DFT results

Task: estimate the RPBE result for ordered W0.5Mo0.5N (space group #187).
Answer: calculated band gap Eg 0.00 eV

Task: estimate the GGA-PBE result for cubic rubidium telluride (remark: doubtful).
Answer: directionally averaged hole effective mass (harmonic mean) 2.400 m_e

In the lab, CdCl2 (R-3m) shows a volume of 24.94 Å³/atom (diffraction).
Task: estimate the PBE+D4 result for cadmium chloride (space group #166).
Answer: atomic volume 25.4 Å³/atom

Task: estimate the GGA-PBEsol result for anti-NiAs-type niobium nitride (at 4 gigapascals).
Answer: volume change -1.137 %

Task: estimate the PET-OMat-S (machine-learned potential) result for hexagonal nickel selenide (space group #194).
Answer: Voigt–Reuss–Hill shear modulus 27.38 GPa, VRH Young's modulus 75.86 GPa, stiffness matrix element C11 151.8 GPa, stiffness matrix element C12 98.24 GPa, stiffness matrix element C13 83.43 GPa and stiffness matrix element C33 158.0 GPa

Task: estimate the GGA-PBEsol result for ordered Ga0.5In0.5N (space group #156).
Answer: lowest optical phonon frequency at Γ (imaginary shown as negative) 105.0 1/cm, lattice thermal conductivity (κxx + κyy + κzz)/3 at 300 K 82.61 W m-1 K-1, phonon thermal conductivity κph in the plane normal to c at 300 K 89.79 W m-1 K-1 and average lattice thermal conductivity of the isotopically pure crystal at 300 K 86.74 W m-1 K-1

As measured, V3Pt (Pm-3n) has a volume of 13.95 Å³/atom (diffraction).
Task: estimate the GGA-PBEsol result for A15 V3Pt (space group #223).
Answer: atomic volume 13.4 Å³/atom

Task: estimate the GGA-PBEsol result for Nb2W2CN (space group #99).
Answer: resistivity ρ at 300 K 22.4 μΩ-cm

Task: estimate the PBE+D3(BJ) result for fluorite-type AuIn2.
Answer: density of states N(E) averaged over approximately EF ± 0.2 eV 0.347 states/eV per atom and average band velocity magnitude at EF 11.48 10⁵ m/s

Q: What does GGA-PBEsol give for TaSiB2 (space group #166) (in the TaSiC2 lattice)?
A: The average nearest-neighbor distance ⟨dNN⟩ is 2.098 angstrom and the average nearest-neighbor distance at the 6-coordinate B site is 2.134 angstrom.

Q: What does GGA-PBEsol give for TiCuCoAl (space group #99)?
A: The θD^el is 474.3 K.

In the lab, unstrained Ag (Fm-3m) shows a volume of 17.05 Å³/atom (293 K, diffraction).
Q: What does EAM (force field) give for silver (ε_biax = +1.5% in the (001) plane)?
A: The atomic volume is 17.2 Å³/atom.

Q: What does GGA-PBEsol give for zinc selenide ((001) in-plane biaxial strain of +2.4%, no out-of-plane cell relaxation)?
A: The average nearest-neighbor distance ⟨dNN⟩ is 2.481 angstrom, the min. Se–1NN distance is 2.481 angstrom and the longest Se bond length in the first coordination shell is 2.481 angstrom.

Task: estimate the GGA-PBEsol result for fluorite-type PtSn2 (space group #225).
Answer: density of states N(E) averaged over approximately EF ± 0.2 eV 0.347 states/eV per atom, average band velocity magnitude at EF 8.876 10⁵ m/s, Voigt–Reuss–Hill shear modulus 26.47 GPa, VRH Young's modulus 73.40 GPa, stiffness matrix element C11 150.8 GPa and stiffness matrix element C12 85.92 GPa

Task: estimate the GGA-PBEsol result for CdZnS2 (space group P63mc) (on the lattice of HgZnS2).
Answer: electron effective mass 0.14 m_e

Q: What does WC give for rock-salt NaBr (space group Fm-3m)?
A: The directionally averaged hole effective mass (harmonic mean) is 0.963 m_e.

Q: What does AM05 give for Ti2AlN (space group P63/mmc) (-3% biaxial strain in the (0001) plane)?
A: The density of states N(E) averaged over approximately EF ± 0.2 eV is 0.442 states/eV per atom, the ΔE vs. the undeformed cell is 27.89 meV/atom and the average in-plane stress (σxx + σyy)/2 (tensile > 0) is -12.10 GPa.

Q: What does GGA-PBEsol give for NaNSiO (space group #160)?
A: The atomic volume is 16.0 Å³/atom.

Q: What does PBE+D3 give for B2AsSb (space group R3m) (+3% uniaxial strain along [0001], other dimensions held)?
A: The directionally averaged hole effective mass (harmonic mean) is 0.231 m_e.

In the lab, Os (hexagonal, P63/mmc) at ambient pressure shows a Debye temperature of 500 K.
Task: estimate the GGA-PBE result for hexagonal close-packed osmium (at 6 gigapascals).
Answer: θD^el 476.5 K

Task: estimate the PET-OMAD-S (machine-learned potential) result for CuAu-ordered InGaP2 (space group P-4m2).
Answer: bulk modulus 71 GPa

When ZnS (P63mc) is measured, a = 3.823, c = 6.256 Å (2H wurtzite, pure end member of linear composition fit) and the density is 4.09 g/cm³ (wurtzite 2H, X-ray density).
Task: estimate the GGA-PBEsol result for wurtzite zinc sulphide.
Answer: cell length a 3.778 angstrom, c 6.202 angstrom, calculated density 4.221 g cm⁻³, average nearest-neighbor distance ⟨dNN⟩ 2.317 angstrom, min. Zn–1NN distance 2.317 angstrom and longest Zn bond length in the first coordination shell 2.320 angstrom

Q: What does GLLB-SC give for ordered Ga0.5Al0.5N (space group #160) (at 4.5 gigapascals)?
A: The directionally averaged hole effective mass (harmonic mean) is 0.582 m_e.

Q: What does GGA-PBE give for Hf2CO (space group #166)?
A: The density of states N(E) averaged over approximately EF ± 0.2 eV is 0.261 states/eV per atom and the average band velocity magnitude at EF is 7.191 10⁵ m/s.

Q: What does PET-OMat-S (machine-learned potential) give for IrPtSi2 (space group #123)?
A: The atomic volume is 14.0 Å³/atom.

Task: estimate the GGA-PBEsol result for HfWAlC (space group P-6m2).
Answer: density of states N(E) averaged over approximately EF ± 0.2 eV 0.527 states/eV per atom, Voigt–Reuss–Hill shear modulus 117.9 GPa, VRH Young's modulus 291.0 GPa, stiffness matrix element C11 332.4 GPa, stiffness matrix element C12 97.96 GPa and stiffness matrix element C13 120.6 GPa

Q: What does GGA-PBEsol give for Mg3NF3 (space group Pm-3m) (-1.2% biaxial strain in the (111) plane)?
A: The calculated band gap Eg is 3.78 eV.

Task: estimate the DFT-LDA result for CuGeP2 (space group I-42d).
Answer: formation energy -0.07 eV per atom

Task: estimate the GGA-PBE result for LaNiBN (space group #129).
Answer: formation energy -0.96 eV per atom

Q: What does GGA-PBE give for ordered W0.75Mo0.25 (space group #131)?
A: The calculated band gap Eg is 0.00 eV.

Task: estimate the GGA-PBE result for WNbMo2 (space group Fm-3m) (on the lattice of TaNbMo2).
Answer: average band velocity magnitude at EF 7.010 10⁵ m/s

Experimentally, Zr (P63/mmc) has a bulk modulus of 91 GPa (polycrystal, crystal bar).
Q: What does GGA-PBEsol give for fcc zirconium?
A: The bulk modulus is 97 GPa.